Simulation summary

With DFT (LDA), we obtain for tetragonal WPtCu (P4/nmm, tetragonal) a formation energy of -0.2 eV per atom.
Calculations on orthorhombic RbLi5O6 (Imm2, orthorhombic) with DFT-r2SCAN yield a formation energy of -1.4 eV per atom.
With MS0, we obtain for Ag2ZnTiS4 (I-4) (remark: doubtful: it includes the strain energy of another functional's geometry) a formation energy of -0.7 eV per atom.
With LAK, we obtain for rhombohedral ordered ScSb0.5As0.5 (R-3m, rhombohedral) (remark: doubtful: it includes the strain energy of another functional's geometry) a formation energy of -1.1 eV per atom.
Calculations on CaAs2 (Cmcm) with DFT-HSE06 (remark: doubtful: it includes the strain energy of another functional's geometry) yield a formation energy of -0.7 eV per atom.
Calculations on tetragonal LiTlS2 (P-4m2, tetragonal) with DFT-PBEsol yield a formation energy of -0.6 eV per atom.
With rMS-RPBEl, we obtain for rhombohedral InTe (R-3m, rhombohedral) (remark: doubtful: it includes the strain energy of another functional's geometry) a formation energy of -0.3 eV per atom. In the lab, InTe (I4/mcm) shows a formation enthalpy of -71.2 kJ/mol (298.15 K, direct synthesis in a calorimetric bomb).
With DFT (LDA), we obtain for orthorhombic InAl2SbAs2 (Immm, orthorhombic) a formation energy of -0.1 eV per atom.